Computed values

## trinickel aluminide in I4/mmm, #139
DFT-PBEsol results
D(E) averaged from about 0.2 eV below to about 0.2 eV above E$_F$: 1.266 states/eV per atom
Fermi-surface average of v$_F$: 1.826 10⁵ m/s
Hill shear modulus: 76.01 GPa
E$_{Hill}$: 202.6 GPa
relative energy E$_{rel}$ (reference: Pm$\bar{3}$m structure): 35.80 meV atom⁻¹
Poisson's ratio (Hill): 0.333
measured: Ni3Al (cubic L12, Pm-3m): Young's modulus 203.1 GPa (ceramic, 300 K), Poisson's ratio 0.305 (ceramic, 300 K); Ni3Al (γ', Pm-3m): shear modulus 77 GPa (polycrystalline average)

## AsBi$_3$Se$_2$Te$_4$ in Imm2, #44
DFT-HSE06 results
D(E) averaged from about 0.2 eV below to about 0.2 eV above E$_F$: 0.428 states/eV per atom

## Ni$_4$Co$_3$ in I4/mmm, #139, uniaxially strained by +2.4% along [001], zero transverse strain
DFT-r2SCAN results
D(E) averaged from about 0.2 eV below to about 0.2 eV above E$_F$: 0.923 states/eV per atom
spin polarisation near the Fermi level: -72.21 %
maximum atom-resolved spin moment: 1.940 μB

## GaNi$_5$P in P4/mmm, #123, -1% isotropic strain within the (100) plane
DFT-PBEsol results
D(E) averaged from about 0.2 eV below to about 0.2 eV above E$_F$: 0.182 states/eV per atom
energy difference ΔE with respect to the unstrained lattice: 2.491 meV atom⁻¹
average of the two in-plane principal stresses (tension taken as positive): -3.373 GPa

## Ga$_2$CdPtBa in I$\bar{4}$m2, #119, uniaxially strained by -2.25% along [110], zero transverse strain
DFT-r2SCAN results
D(E) averaged from about 0.2 eV below to about 0.2 eV above E$_F$: 0.622 states/eV per atom
energy difference ΔE with respect to the unstrained lattice: 3.136 meV atom⁻¹
uniaxial stress (+ tensile, − compressive): -1.990 GPa

## GaPtSc$_2$ in P4/mmm, #123, same cell size and shape as Sc$_2$CoGa
MS-B86bl results
D(E) averaged from about 0.2 eV below to about 0.2 eV above E$_F$: 0.421 states/eV per atom
Fermi-surface average of v$_F$: 5.008 10⁵ m/s

## LuIn2 in P6/mmm
DFT-HSE06 results
D(E) averaged from about 0.2 eV below to about 0.2 eV above E$_F$: 0.300 states/eV per atom
Fermi-surface average of v$_F$: 8.106 10⁵ m/s

## PtRh$_4$Ti$_5$ in P4/mmm, #123, same cell size and shape as Ti$_5$Co$_4$Pt
DFT-PBEsol results
D(E) averaged from about 0.2 eV below to about 0.2 eV above E$_F$: 1.145 states/eV per atom

## CoNi5 in C2/m
DFT (LDA) results
D(E) averaged from about 0.2 eV below to about 0.2 eV above E$_F$: 1.340 states/eV per atom
spin polarisation near the Fermi level: -74.75 %
maximum atom-resolved spin moment: 1.668 μB

## Cu$_2$MgO$_3$ in Cmmm, #65
DFT-r2SCAN results
D(E) averaged from about 0.2 eV below to about 0.2 eV above E$_F$: 0.365 states/eV per atom

## ε-tungsten hemicarbide, +0.8% [0001] uniaxial strain
DFT-PBEsol results
D(E) averaged from about 0.2 eV below to about 0.2 eV above E$_F$: 0.578 states/eV per atom
energy difference ΔE with respect to the unstrained lattice: 0.842 meV atom⁻¹
uniaxial stress (+ tensile, − compressive): 2.797 GPa

## PdMo in Pm$\bar{3}$m, #221
MS2 results
D(E) averaged from about 0.2 eV below to about 0.2 eV above E$_F$: 1.614 states/eV per atom
Fermi-surface average of v$_F$: 3.514 10⁵ m/s

## PtVMoSe6 in Cm
DFT (LDA) results
D(E) averaged from about 0.2 eV below to about 0.2 eV above E$_F$: 0.312 states/eV per atom

## Cu$_5$Ta in P$\bar{6}$2m, #189
DFT-PBEsol results
D(E) averaged from about 0.2 eV below to about 0.2 eV above E$_F$: 0.436 states/eV per atom

## Pt$_5$Mo$_3$ in Pmm2, #25
DFT-PBEsol results
D(E) averaged from about 0.2 eV below to about 0.2 eV above E$_F$: 0.887 states/eV per atom

## RuNiF$_6$ in P312, #149, uniaxially strained by -3% along [1$\bar{1}$00], zero transverse strain
DFT-PBEsol results
D(E) averaged from about 0.2 eV below to about 0.2 eV above E$_F$: 0.591 states/eV per atom
spin polarisation near the Fermi level: -99.52 %
maximum atom-resolved spin moment: 1.692 μB
energy difference ΔE with respect to the unstrained lattice: 4.729 meV atom⁻¹
uniaxial stress (+ tensile, − compressive): -3.815 GPa

## Co4Ga3Sn in P4/mmm
DFT (LDA) results
D(E) averaged from about 0.2 eV below to about 0.2 eV above E$_F$: 0.634 states/eV per atom

## AlIn$_4$N$_4$Sb in R3m, #160, -2% isotropic strain within the (0001) plane
DFT (LDA) results
D(E) averaged from about 0.2 eV below to about 0.2 eV above E$_F$: 0.166 states/eV per atom

## MoMnBa$_2$O$_6$ in Fm$\bar{3}$m, #225, under 10 GPa
OFR2 results
remark: doubtful
D(E) averaged from about 0.2 eV below to about 0.2 eV above E$_F$: 0.251 states/eV per atom
spin polarisation near the Fermi level: -88.47 %
maximum atom-resolved spin moment: 1.761 μB
measured: MoMnBa2O6 (cubic rock-salt-ordered double perovskite, Fm-3m) at ambient pressure: ordered moment 4.04 μB (powder, for Mn, neutron diffraction)

## SnNiAu$_3$Pt$_3$ in Amm2, #38
MS-PBEl results
D(E) averaged from about 0.2 eV below to about 0.2 eV above E$_F$: 0.684 states/eV per atom
spin polarisation near the Fermi level: -71.87 %
maximum atom-resolved spin moment: 0.943 μB

## SnCdPbTe$_3$ in P3m1, #156, +1.2% isotropic strain within the (0001) plane
DFT-PBEsol results
D(E) averaged from about 0.2 eV below to about 0.2 eV above E$_F$: 0.080 states/eV per atom
energy difference ΔE with respect to the unstrained lattice: 1.607 meV atom⁻¹
average of the two in-plane principal stresses (tension taken as positive): 0.713 GPa

## Al$_2$GaPdIr$_2$Ti$_3$ in Amm2, #38
DFT-r2SCAN results
D(E) averaged from about 0.2 eV below to about 0.2 eV above E$_F$: 0.259 states/eV per atom

## SnHf$_3$ in Pm$\bar{3}$m, #221
WC results
D(E) averaged from about 0.2 eV below to about 0.2 eV above E$_F$: 0.938 states/eV per atom
Fermi-surface average of v$_F$: 3.123 10⁵ m/s

## Hf5Os4Co in P4/mmm
HSEsol results
D(E) averaged from about 0.2 eV below to about 0.2 eV above E$_F$: 0.203 states/eV per atom